DFT results

RPBE predicts that rutile-type chromium(IV) oxide has an atomic volume of 9.9 A^3/atom. As measured, CrO2 (P42/mnm) has a volume of 9.50 Å³/atom (diffraction).
HSE06+D3 gives CaC2-type barium dioxide an atomic volume of 16.0 A^3/atom. As measured, it has a volume of 16.52 Å³/atom (diffraction).
optB86b-vdW predicts that PrNi [Cmcm] has an atomic volume of 21.8 A^3/atom. When it is measured, the volume is 22.06 Å³/atom (diffraction).
revTPSS gives dicobalt boride (Co<sub>2</sub>B) [I4/mcm] an atomic volume of 8.4 A^3/atom. In experiments on it, the volume is 8.85 Å³/atom (diffraction).
r²SCAN0 predicts that Na<sub>3</sub>Si<sub>17</sub> [Fd-3m] has an atomic volume of 19.7 A^3/atom.
AM05 predicts that monoclinic nickel diphosphide [C2/c] has an atomic volume of 14.2 A^3/atom. Experimentally, it has a volume of 14.50 Å³/atom (diffraction).
r²SCAN0 gives matlockite-type bismuth(III) oxyiodide an atomic volume of 25.3 A^3/atom. As measured, it has a volume of 24.16 Å³/atom (diffraction).
OFR2 gives HgCdSBr [Cmmm] an atomic volume of 26.7 A^3/atom.
optB88-vdW gives Lu5In3 [P63/mcm] an atomic volume of 26.7 A^3/atom.
HSE06 predicts that Nb<sub>2</sub>AlC MAX phase has an atomic volume of 14.4 A^3/atom.
HSE06+D3 predicts that BaGa4Se7 [Pc] has an atomic volume of 25.3 A^3/atom. Measurements on BaGa4Se7 (Pc) find a volume of 26.01 Å³/atom (93 K, diffraction).
vdW-DF3-opt2 gives full-Heusler Ni<sub>2</sub>ZrSn an atomic volume of 15.4 A^3/atom. When it is measured, the volume is 15.38 Å³/atom (diffraction).
MS2 gives antifluorite dilithium sulfide [Fm-3m] an atomic volume of 15.0 A^3/atom. As measured, it has a volume of 15.62 Å³/atom (diffraction).
HSEsol gives calcite calcium carbonate [R-3c] an atomic volume of 12.0 A^3/atom. In the lab, it shows a volume of 12.24 Å³/atom (diffraction).
AM05 predicts that Be<sub>3</sub>Mn<sub>4</sub>Si<sub>3</sub>O<sub>12</sub>S [P-43n] has an atomic volume of 12.2 A^3/atom. In the lab, Be3Mn4Si3O12S (P-43n) shows a volume of 12.14 Å³/atom (diffraction).
PBE+D3 gives Heusler Ru<sub>2</sub>MnGa [Fm-3m] an atomic volume of 13.1 A^3/atom.
HSEsol predicts that B1 rubidium bromide has an atomic volume of 40.1 A^3/atom. Experiment gives RbBr (Fm-3m) a volume of 40.65 Å³/atom (diffraction).
B3LYP predicts that half-Heusler hafnium nickel stannide [F-43m] has an atomic volume of 19.3 A^3/atom. Experiment gives it a volume of 18.77 Å³/atom (diffraction).
RPBE predicts that Ba(N3)2 [P21/m] has an atomic volume of 18.1 A^3/atom.
LDA predicts that KV2O4(IO3)3 [Ima2] has an atomic volume of 13.6 A^3/atom. When it is measured, the volume is 15.30 Å³/atom (293 K, diffraction).
LAK predicts that fluorite CdF2 [Fm-3m] has an atomic volume of 13.4 A^3/atom. When it is measured, the volume is 13.03 Å³/atom (diffraction).
vdW-DF3-opt2 predicts that antifluorite dilithium telluride has an atomic volume of 22.6 A^3/atom. Experiment gives Li2Te (Fm-3m) a volume of 22.93 Å³/atom (diffraction).
vdW-DF2 predicts that kyawthuite (bismuth antimonate) has an atomic volume of 14.5 A^3/atom. Measurements on it find a volume of 12.86 Å³/atom (293 K, diffraction).
revPBE+D3 predicts that germanium-I has an atomic volume of 22.9 A^3/atom. Measurements on Ge (Fd-3m) find a volume of 22.63 Å³/atom (diffraction).